{"formula": "Mg2CdZnO4", "sg": "P4/mmm", "case": "-1% biaxial strain in the (110) plane", "xc": "PBEsol", "remark": "without LO-TO splitting", "highest zone-center phonon [cm⁻¹]": 589}
{"formula": "TiO2", "sg": "C2/c, monoclinic", "xc": "PBE", "volume [Å³ per atom]": 16.4, "observed": "TiO2 (P42/mnm): volume = 10.41 Å³/atom (diffraction)"}
{"formula": "Sn3HfO8", "sg": "C2/m, monoclinic", "case": "(001) biaxial strain, ε = +0.8%", "xc": "HSE06@PBE", "calculated smallest direct gap [eV]": 3.630}
{"formula": "wurtzite GaP", "sg": "P63mc", "case": "+0.5% uniaxial strain along [11-20]", "xc": "PBEsol", "mean transverse strain [%]": -0.105}